Crystal; Space group; System; Functional; Volume [Å³ per atom]; measured
LaTeBr; Pnma, no. 62; -; PBE; 30.8; -
SnPbS2; P2_1/m, no. 11; (4,4) superlattice; rev-vdW-DF2; 25.6; -
Hf3Zr3AlSn; R3, no. 146; (1,1) superlattice; r2SCAN; 21.4; -
W4S4Se3Te; Pm, no. 6; -; PET-OMAD-S+D3(BJ) (machine-learned potential); 18.2; -
Ba2ZrTiO6; P4/mmm, no. 123; (1,1) superlattice; PET-OMat-S (machine-learned potential); 14.2; -
Sn2SeS; P2_1/c, no. 14; (2,2) superlattice; rev-vdW-DF2; 26.0; -
Ba2F2IBr; P2_1/m, no. 11; (2,2) superlattice; PBEsol; 26.4; -
vacancy-ordered double perovskite cesium hexachlorostannate; -; -; PET-MAD-S 1.6 (machine-learned potential); 31.9; volume 30.97 Å³/atom (diffraction)